[PET-OMat-S (machine-learned potential)] Pt₄NiCo₅ in Cmmm: ΘD (elastic) = 365.9 K
[PET-MAD-S 1.6 (machine-learned potential)] Pd₃AgHg₃ in C2/m: ΘD (elastic) = 170.7 K
[SevenNet-0 (machine-learned potential)] SrO₃ in Aea2 (remark: doubtful: it relaxed to a cell whose proportions differ from the given one's by over 8%): ΘD (elastic) = 277.8 K
[PBEsol] Ti₃Ge in Cmcm: ΘD (elastic) = 432.9 K
[PBEsol] CaAgO₂ in C2/m: ΘD (elastic) = 401.9 K
[PBEsol] Zr₅CN₄ in Immm: ΘD (elastic) = 690.4 K
[PET-OMAD-S (machine-learned potential)] Ca₂Cd₂P₃ in C2/m: ΘD (elastic) = 334.8 K
[SevenNet-l3i5 (machine-learned potential)] Fe3CoNi2Ge3 in Amm2: ΘD (elastic) = 314.7 K
[PBEsol] MgPt2In in I4/mmm: ΘD (elastic) = 283.0 K
[HSE06] TaPd₂Au in Fmmm: ΘD (elastic) = 294.1 K
[r2SCAN] lanthanum monosilicide (LaSi) in Cmcm: ΘD (elastic) = 326.1 K; vs observed: LaSi (Pnma): Debye temperature 317 K (ceramic, calorimetric, heat capacity)
[PBEsol] Y2Ni2Cu3 in C2/m: ΘD (elastic) = 301.6 K
[PBEsol] La₃InSn₃ in C2/m: ΘD (elastic) = 218.9 K
[PBEsol] YTlSSe in P6₃mc: ΘD (elastic) = 221.8 K
[PBEsol] Ga₄SnSb₂S in Fmm2: ΘD (elastic) = 248.1 K
[PBEsol] K₂MnHgCl₆ in P-1 (remark: not the ground state): ΘD (elastic) = 149.3 K
[PBEsol] ZrTi₃N₂ in Amm2: ΘD (elastic) = 647.3 K
[PET-OMAD-S (machine-learned potential)] Al5AsTe4 in Immm: ΘD (elastic) = 288.5 K
[PBEsol] Ba₄Sr₂Ca₃ in C2/m: ΘD (elastic) = 124.0 K
[PBEsol] AuBi₂Te in R-3m (remark: doubtful: it relaxed to a cell whose proportions differ from the given one's by over 8%): ΘD (elastic) = 127.9 K
[PBEsol] La₆NSe₃S₂ in C2/m: ΘD (elastic) = 299.5 K
[PBEsol] Cd₂ZnS₂Te in Imm2: ΘD (elastic) = 219.3 K
[PET-MAD-S 1.6 (machine-learned potential)] Li₆AgPdGa₄Al₆ in P-62m: ΘD (elastic) = 426.0 K
[MACE-MPA-0 (machine-learned potential)] MnCoPt₆Pd₂Ni₂ in Pm: ΘD (elastic) = 302.3 K